1. Mg<sub>3</sub>Zr<sub>12</sub>N<sub>16</sub> (space group Im-3m): r2SCAN atomic volume 12 A^3/atom
2. BaLaAlTiO6 (space group F-43m): HSE06 atomic volume 12 A^3/atom
3. RhVO<sub>4</sub> (space group I4<sub>1</sub>md): r2SCAN atomic volume 10 A^3/atom
4. RbSbS<sub>2</sub> (space group Cc): r²SCAN+rVV10 atomic volume 32 A^3/atom [experimental value: RbSbS2 (P1): volume 29.52 Å³/atom (diffraction)]